PW91 gives Hf2ZrTiO8 (P-4m2) (at 3 GPa) a theoretical smallest direct gap of 2.312 eV. HSE06@PBE gives an atomically thin sheet of GeSe (biaxially strained in plane by +1.6%) a theoretical smallest direct gap of 1.415 eV. LDA gives In2AlP3 (P3m1) (-0.8% uniaxial strain along [0001]) a theoretical smallest direct gap of 0.891 eV. HSE06@PBE gives tetragonal MgKSb (P4/nmm) (-4.5% biaxial strain in (110), no Poisson relaxation) a theoretical smallest direct gap of 1.929 eV. HSE gives hexagonal InTe (P6₃/mmc) a theoretical smallest direct gap of 1.014 eV. Experimentally, InTe (P63/mmc) has a band gap of 2.1 eV (film, 1 layer, scanning tunnelling spectroscopy). MS2 predicts that monoclinic Ge₄SSe₂Te (Pm) has a theoretical smallest direct gap of 0.915 eV. HSEsol gives 2H-ScCuO₂ (P6₃/mmc) a theoretical smallest direct gap of 3.821 eV. When ScCuO2 (3-layer polytype, R-3m) is measured, the optical gap is 3.88 eV (powder, UV-vis absorption spectra). HSE predicts that monoclinic Zn₂Hg₂S₃Se (Pm) has a theoretical smallest direct gap of 0.983 eV.